formula  space group  case  experimental value  functional  result
As2Ni4P2PdRh3  Amm2  -  -  DFT-PBEsol  cell volume per atom 12.5 Å3/atom
Fe3Mn  P2/m  -  -  PET-OMat-S (machine-learned potential)  frequency of the lowest Γ-point optical mode (negative values denote imaginary frequencies) 158.3 cm^-1
rhombohedral KNbO3  R3m  -4.5% biaxial strain in the (11-20) plane  -  SCAN+rVV10  E_strained − E_unstrained 54.51 meV atom⁻¹; average in-plane normal stress (+ tensile, − compressive) -16.84 GPa
Ni7Pt5  C222  -  -  DFT-PBEsol  net spin moment 0.49 Bohr magnetons per atom
CoHf2In  P4/mmm  collinear AFM, moments changing sign from one (100) plane to the next  -  DFT-PBEsol  volumetric mass density 12.19 g/cc; average nearest-neighbor distance ⟨d_NN⟩ 2.769 angstrom
S3Se2Sn3Te  P3m1  -  -  r2SCAN+D3(BJ)  average DOS within approximately ±0.2 eV of the Fermi level 0.152 states/eV per atom
HfVS3Te  P3m1  +3% biaxial strain in the (0001) plane  -  DFT (LDA)  average DOS within approximately ±0.2 eV of the Fermi level 0.510 states/eV per atom; spin polarization near the Fermi level 81.41 %; largest local spin magnetic moment μ_spin 1.204 μ_B
tetragonal O3SrTi  I4/mcm  -  volume = 11.84 Å³/atom (diffraction)  DFT (LDA)  cell volume per atom 11.5 Å3/atom